Calculated properties

Calculations on Ca5Al6O14 (space group Cmc21) with r2SCAN0 (remark: without LO-TO splitting) yield a highest phonon wavenumber at q = 0 (without LO–TO splitting) of 939 cm⁻¹.

With r2SCAN, we obtain for Sr3Fe2O5 (space group Immm) (remark: without LO-TO splitting) a highest phonon wavenumber at q = 0 (without LO–TO splitting) of 555 cm⁻¹.

Calculations on BaMo2O3(PO4)(P2O7) (space group Cc) with r2SCAN+U (remark: without LO-TO splitting) yield a highest phonon wavenumber at q = 0 (without LO–TO splitting) of 1204 cm⁻¹.

Calculations on X2-scandium oxyorthosilicate with r2SCAN (remark: without LO-TO splitting) yield a highest phonon wavenumber at q = 0 (without LO–TO splitting) of 1015 cm⁻¹.

With HSE06, we obtain for Zn$_2$SiO$_4$ (zinc silicate) (space group Pnma) (remark: without LO-TO splitting) a highest phonon wavenumber at q = 0 (without LO–TO splitting) of 960 cm⁻¹.

With r2SCAN, we obtain for BeHg$_2$Te$_3$ (space group Imm2) (remark: without LO-TO splitting) a highest phonon wavenumber at q = 0 (without LO–TO splitting) of 431 cm⁻¹.

Calculations on AgZn2InTe4 (space group I-42m) with r2SCANh (remark: without LO-TO splitting) yield a highest phonon wavenumber at q = 0 (without LO–TO splitting) of 179 cm⁻¹.

With r2SCAN+U, we obtain for VMgO$_3$ (space group P$\bar{1}$) (remark: without LO-TO splitting) a highest phonon wavenumber at q = 0 (without LO–TO splitting) of 730 cm⁻¹.

Calculations on WY$_6$O$_{12}$ (space group R$\bar{3}$) with r2SCAN (remark: without LO-TO splitting) yield a highest phonon wavenumber at q = 0 (without LO–TO splitting) of 796 cm⁻¹.

With HSE06, we obtain for Li$_4$TiO$_4$ (lithium orthotitanate) (space group Cmcm) (remark: without LO-TO splitting) a highest phonon wavenumber at q = 0 (without LO–TO splitting) of 783 cm⁻¹.

With r2SCAN, we obtain for ZnCdSi$_2$P$_4$ (space group I$\bar{4}$) (remark: without LO-TO splitting) a highest phonon wavenumber at q = 0 (without LO–TO splitting) of 488 cm⁻¹.

Calculations on CdIn2Se4 (space group I-42m) with r2SCAN+rVV10 (remark: without LO-TO splitting) yield a highest phonon wavenumber at q = 0 (without LO–TO splitting) of 218 cm⁻¹.

With HSE06, we obtain for Ca$_2$SnO$_4$ (calcium orthostannate) (space group Cmce) (remark: without LO-TO splitting) a highest phonon wavenumber at q = 0 (without LO–TO splitting) of 759 cm⁻¹.

With r2SCAN+rVV10, we obtain for orthorhombic calcium titanate (space group Pnma) (remark: without LO-TO splitting) a highest phonon wavenumber at q = 0 (without LO–TO splitting) of 820 cm⁻¹.

As measured, BiVO4 (I41/amd) has a highest zone-centre phonon of 858 cm⁻¹ (Raman). With HSE06, we obtain for tetragonal zircon bismuth vanadate (space group I4$_1$/amd) (remark: without LO-TO splitting) a highest phonon wavenumber at q = 0 (without LO–TO splitting) of 904 cm⁻¹.

Calculations on CaCdF4 (space group I41/amd) with r2SCAN+rVV10 (remark: without LO-TO splitting) yield a highest phonon wavenumber at q = 0 (without LO–TO splitting) of 407 cm⁻¹.